Simulation summary

Calculations on a (110) slab of zinc blende GaSb in #216 (4.4 Å thick layer) with LDA (remark: doubtful: it includes the strain energy of another functional's geometry) yield a surface energy of 0.54 J m-2.
With PW91, we obtain for a (111) slab of α′-Ag3In in #221 (14.7 Å thick layer) a work function Φ of 4.41 eV.
With r²SCAN, we obtain for a (100) slab of LaCu2Sn2 in #129 (9.0 Å thick layer) a work function Φ of 4.11 eV.
With LDA, we obtain for Fe substituting for Cr (7-fold site) in Cr5Te8 in C2/m (1 in 10) a near-Fermi-level density of states (DOS, window half-width ≈ 0.4 eV) of 0.570 states/eV per atom, a spin polarisation of the electronic states near the Fermi level of 8.30 %, a net spin magnetisation per cell of 13.37 μB and a highest spin moment of any atom of 2.564 μB.
Calculations on 4H-Cu in P63/mmc with LDA yield a near-Fermi-level density of states (DOS, window half-width ≈ 0.4 eV) of 0.284 states/eV per atom.
With GGA-PBEsol, we obtain for a neutral missing Zr atom (v_{Zr}) in ZrTi2C3 in #164 (24-atom cell, chemical potentials of the pure elements) (remark: doubtful: it includes the strain energy of another functional's geometry) a defect formation enthalpy ΔH_f of 9.15 eV.
Calculations on a (001) slab of ZrOSe in #198 (11.6 Å thick layer) with r²SCAN yield a VBM depth below vacuum of 4.74 eV.
With GGA-PBEsol, we obtain for AlGa3PAs2Sb in Cm a formation energy from the elements of -0.29 eV/atom.
Calculations on a 2D form of CrI2Cl with GGA-PBE yield a highest spin moment of any atom of 2.976 μB.
With revPBE, we obtain for the (100) surface of HfSiSe in P4/nmm (5.3 Å film) a computed VBM–CBM gap of 0.00 eV.
Calculations on NbMoN2 in #187 with GGA-PBEsol yield an a of 2.892 Å, a c-axis lattice parameter of 5.669 Å, a crystallographic density D_x of 8.767 g/cm3, a mean nearest-neighbour distance of 2.182 Å and an average distance from Nb to its 6 nearest neighbors of 2.208 Å.
Calculations on a (100) slab of SrPd2P2 in #139 (4.2 Å thick layer) with PET-MAD-S 1.6 (machine-learned potential) yield a surface energy of 0.84 J m-2.
Calculations on a (100) slab of PdNiSi2 in #31 (6.8 Å thick layer) with GGA-PBE yield a work function Φ of 4.50 eV.
Calculations on the (110) surface of AlN in Fm-3m (10.0 Å film) with LAK (remark: doubtful: it includes the strain energy of another functional's geometry) yield a surface energy of 3.44 J m-2.
Calculations on a (010) slab of NbW3 in #65 (4.5 Å thick layer) with revPBE (remark: doubtful) yield a near-Fermi-level density of states (DOS, window half-width ≈ 0.2 eV) of 1.062 states/eV per atom.
Calculations on a sheet of NbWS4 in Cm (2 layers) with PBE+D3(BJ) yield a cleaving energy of 0.65 J m-2.
With GGA-PBE, we obtain for BaSr2MgGe2O8 in P-3m1 an a of 5.684 Å and a c-axis lattice parameter of 7.191 Å.
Calculations on a (11-20) film of ScInN2 (about 7 Å thick) with r²SCAN yield a VBM depth below vacuum of 4.73 eV.
With LDA, we obtain for a (100) slab of BaCoNiAs2 in #119 (4.0 Å thick layer) a work function Φ of 4.40 eV.
With GGA-PBEsol, we obtain for the (100) surface of MoP2 in C2/m (14.7 Å film) a near-Fermi-level density of states (DOS, window half-width ≈ 0.2 eV) of 0.333 states/eV per atom.
In experiments on bulk C (Fd-3m), the smallest direct gap is 7.3 eV (ultraviolet reflectance with Kramers-Kronig analysis). With non-SCC DFTB+LJ (tight binding), we obtain for a (10-11) slab of lonsdaleite (C) (H-capped slab of thickness 8.7 Å) a computed minimum vertical band gap of 8.037 eV.
With GGA-PBEsol, we obtain for a Pt atom occupying a Mn lattice site (Pt_{Mn}) (8-fold site) in Fe2CoMn2 in #107 (substitution level 1/10) an a of 2.775 Å, a c-axis lattice parameter of 14.33 Å, an average distance from the impurity site to the 8 nearest atoms of 2.530 Å and a change in cell volume per atom of 1.180 %.
Calculations on a 2D form of TiPtS3Te with r²SCAN (remark: doubtful: it includes the strain energy of another functional's geometry) yield a formation energy from the elements of -0.81 eV/atom.
With vdW-DF-cx, we obtain for a (100) slab of KMgSb in #129 (14.5 Å thick layer) a VBM depth below vacuum of 3.35 eV.
With GGA-PBEsol, we obtain for the (110) surface of Ti2CN in P4/mmm (4.2 Å film) a work function Φ of 3.19 eV.
Calculations on Pb2RuTaO6 in #123 with r²SCAN yield a near-Fermi-level density of states (DOS, window half-width ≈ 0.4 eV) of 0.211 states/eV per atom, a spin polarisation of the electronic states near the Fermi level of -71.24 % and a highest spin moment of any atom of 0.603 μB.
Calculations on a C atom occupying a N lattice site (C_{N}) (next to 3 Si) in ordered Ge1.5Si1.5N4 in #174 (substitution level 1/16) with HSE06@PBE yield a computed highest occupied to lowest unoccupied eigenvalue gap of 1.861 eV, a net spin magnetisation per cell of 1 μB and a highest spin moment of any atom of 0.230 μB.
With PW91, we obtain for a (010) slab of beta-FeB in #62 (8.8 Å thick layer) (remark: doubtful: it includes the strain energy of another functional's geometry) a surface energy of 3.10 J m-2.
Calculations on the (010) surface of Li2Ga in Cmcm (18.7 Å film) with GGA-PBEsol yield a computed VBM–CBM gap of 0.00 eV.
With MACE-MPA-0 (machine-learned potential), we obtain for MoCoSi in #62 (remark: without LO-TO splitting) a highest-frequency Γ mode without LO–TO splitting of 393 cm-1.
Calculations on a B atom occupying a C lattice site (B_{C}) (next to 6 V) in V3WC4 in #221 (x_B = 6.25%) with GGA-PBEsol yield a near-Fermi-level density of states (DOS, window half-width ≈ 0.4 eV) of 0.540 states/eV per atom.
With GGA-PBEsol, we obtain for Sc substituting for Nb in TiNbAlC in P-3m1 (1 in 8) a near-Fermi-level density of states (DOS, window half-width ≈ 0.4 eV) of 0.355 states/eV per atom.